Computed values

BiSbS$_3$ [R3m] | LDA | cell volume per atom: 24 A^3/atom
TaWC$_2$ [Pmm2] | WC | cell volume per atom: 11 A^3/atom
rhombohedral bismuth ferrite | r²SCAN (remark: not the ground state; doubtful) | cell volume per atom: 13 A^3/atom [experiment: volume 12.40 Å³/atom (10 K, diffraction)]
Si$_3$C$_2$Ge [I$\bar{4}$m2] | GGA-PBEsol | cell volume per atom: 13 A^3/atom
H$_{16}$AsP$_3$F$_4$ [Cm] | SevenNet-l3i5+D3(BJ) (machine-learned potential) | cell volume per atom: 20 A^3/atom
TaTi$_3$O$_8$ [Pmmm] | MACE-MPA-0 (machine-learned potential) | cell volume per atom: 11 A^3/atom
Fe$_3$Co [Pmma] | PET-OMat-S (machine-learned potential) | cell volume per atom: 12 A^3/atom
Rb$_2$Mg$_8$YLuSb$_8$ [C2/m] | GGA-PBE | cell volume per atom: 30 A^3/atom
Sr$_2$ZrTiO$_6$ [I4/m] | GGA-PBEsol | cell volume per atom: 13 A^3/atom
KCuMoN$_2$ [P$\bar{4}$m2] | GGA-PBE | cell volume per atom: 17 A^3/atom
TiSiN2O [P21] | SevenNet-l3i5 (machine-learned potential) | cell volume per atom: 14 A^3/atom
Si$_4$Sn$_3$Ge [P$\bar{4}$3m] | r²SCAN | cell volume per atom: 26 A^3/atom
Zn$_3$SnTe$_4$ [Pm$\bar{3}$m] | PET-MAD-S 1.6 (machine-learned potential) | cell volume per atom: 26 A^3/atom
La2SSe2 [P-6m2] | GGA-PBE | cell volume per atom: 35 A^3/atom
Bi$_4$SeS$_5$ [P2$_1$/m] | PET-OMat-S (machine-learned potential) | cell volume per atom: 27 A^3/atom
InGaO$_3$ [R32] | SevenNet-l3i5 (machine-learned potential) | cell volume per atom: 12 A^3/atom [experiment: InGaO3 (P63/mmc): volume 11.42 Å³/atom (diffraction)]
Sc$_2$AlIn$_3$N$_6$ [P2/m] | r²SCAN | cell volume per atom: 12 A^3/atom
CdZnSe$_2$ [R3m] | PET-OMat-S (machine-learned potential) | cell volume per atom: 27 A^3/atom
Zr$_2$Hf$_2$CN$_3$ [I4/mmm] | PET-OMAD-S (machine-learned potential) | cell volume per atom: 12 A^3/atom
TaNbCN [Pmm2] | GGA-PBEsol | cell volume per atom: 11 A^3/atom
CsCuCl$_2$Br [Cmcm] | GGA-PBEsol | cell volume per atom: 27 A^3/atom
Al2PN [P-4m2] | GGA-PBE | cell volume per atom: 15 A^3/atom
In$_2$GaAl$_2$As$_5$ [R3m] | GGA-PBEsol | cell volume per atom: 25 A^3/atom
Y$_2$ZnS$_4$ [Fd$\bar{3}$m] | GGA-PBEsol | cell volume per atom: 23 A^3/atom
Hf$_2$TiSnS$_8$ [P2/m] | PET-OMAD-S+D3(BJ) (machine-learned potential) | cell volume per atom: 20 A^3/atom
HfTiSi$_4$ [Amm2] | GGA-PBE | cell volume per atom: 15 A^3/atom
Hg3B2O6 [R-3c] | LDA (remark: doubtful: it relaxed to a cell whose proportions differ from the given one's by over 8%) | cell volume per atom: 12 A^3/atom [experiment: volume 13.55 Å³/atom (293 K, diffraction)]
HfZrSn$_2$S$_4$Se$_4$ [C2/m] | PET-OMat-S+D3(BJ) (machine-learned potential) | cell volume per atom: 24 A^3/atom
fluorite CdF2 [Fm-3m] | r²SCAN | cell volume per atom: 13 A^3/atom [experiment: volume 13.03 Å³/atom (diffraction)]
Mg$_4$HgSSe$_4$ [Cm] | PET-OMAD-S (machine-learned potential) | cell volume per atom: 26 A^3/atom
L12 Ag$_3$Mg [Pm$\bar{3}$m] | GGA-PBE | cell volume per atom: 18 A^3/atom [experiment: volume 17.34 Å³/atom (diffraction)]
MnP-type nickel monosilicide | r²SCAN | cell volume per atom: 12 A^3/atom [experiment: volume 12.09 Å³/atom (diffraction)]